Ru2Al3 in I4/mmm | r2SCAN-L | volume 13.6 Å³/atom
ordered Hg0.5Zn0.5Se in Cm, pressure: 2 GPa | PET-MAD-S 1.6 (machine-learned potential) | volume 25.1 Å³/atom
MnTlSn in I4mm | HSE06 (remark: doubtful: it relaxed to a cell whose proportions differ from the given one's by over 8%) | volume 24.7 Å³/atom
HfVP in P-62m | MACE-MPA-0 (machine-learned potential) | volume 14.9 Å³/atom
Ga3AlN3Sb in R3m | PET-OMat-S (machine-learned potential) | volume 15.3 Å³/atom
ordered Ba0.5Ca0.5CuAs0.5P0.5 in C2/m | HSE06 | volume 21.7 Å³/atom
K2TlVSe4 in I-42m, -2% uniaxial strain along [001] | PET-OMat-S+D3(BJ) (machine-learned potential) | volume 28.9 Å³/atom
Ti6TaMoGe4 in C2/m | r2SCAN | volume 15.7 Å³/atom
antifluorite dimagnesium silicide, under uniaxial strain of -1.2% in the [001] direction | PBEsol | volume 20.9 Å³/atom; vs observed: unstrained Mg2Si (Fm-3m): volume = 21.22 Å³/atom (diffraction)
Tl2MnSnSe4 in I-42m | MACE-MPA-0 (machine-learned potential) | volume 29.4 Å³/atom
orthorhombic copper germanium selenide | PBEsol | volume 21.2 Å³/atom; vs observed: Cu2GeSe3 (Cc): volume = 21.48 Å³/atom (293 K, diffraction)
Pb3Sn2S2Se3 in R3m, -1.5% biaxial strain parallel to (11-20) | SevenNet-0 (machine-learned potential) | volume 27.6 Å³/atom
Ta3RuN4 in P-3m1 | PBEsol | volume 10.4 Å³/atom
Cd2Zn3S2Se3 in Imm2, -1.5% uniaxial strain along [010] | PBEsol | volume 23.0 Å³/atom
BaCa2MgSi2O8 in P-3 | SevenNet-l3i5 (machine-learned potential) | volume 12.8 Å³/atom; vs observed: volume = 12.38 Å³/atom (diffraction)
W2RuNi in Pmm2 | r2SCAN | volume 14.0 Å³/atom
chalcopyrite CGSe in I-42d | LDA | volume 21.0 Å³/atom; vs observed: volume = 21.76 Å³/atom (293 K, diffraction)
Ag2CdGeTe4 in I-42m | PBEsol | volume 31.2 Å³/atom
CuAgHgSnS4 in I-4 | PET-MAD-S 1.6 (machine-learned potential) | volume 23.0 Å³/atom
ordered In0.5Ga0.5N in P3m1 | PBEsol | volume 13.4 Å³/atom
Pb4SnS3Te2 in Imm2 | HSE06 | volume 29.8 Å³/atom
HfZr2S3Se3 in P3m1 | rVV10 | volume 24.4 Å³/atom
Zr3Pd5AuAl3 in Imm2 | r2SCAN | volume 16.8 Å³/atom
CClN in Pmmn, pressure: 6 GPa | HSE06+D3 | volume 15.2 Å³/atom; vs observed: CClN (Pmmn) at ambient pressure: volume = 21.63 Å³/atom (diffraction)
AuZn5 in P-62m, pressure: 5 GPa | PET-OMAD-S (machine-learned potential) | volume 13.6 Å³/atom
Cd2HgBe2S5 in R3m | r2SCAN | volume 20.8 Å³/atom
ordered HgSe0.5S0.5 in P-4m2 | PET-OMat-S (machine-learned potential) | volume 28.9 Å³/atom
Sc3AgGa2 in P4/mmm | optB88-vdW | volume 19.3 Å³/atom
Zr3Mn3Co3SiGe2 in Imm2 | PBEsol | volume 13.1 Å³/atom
SnGeIn2S5 in R3m | vdW-DF3-opt1 | volume 22.2 Å³/atom
GaBP2 in R3m, under uniaxial strain of -1.5% in the [1-100] direction | rev-vdW-DF2 | volume 15.8 Å³/atom
AgGa4AlS8 in P-42m | r2SCAN | volume 21.8 Å³/atom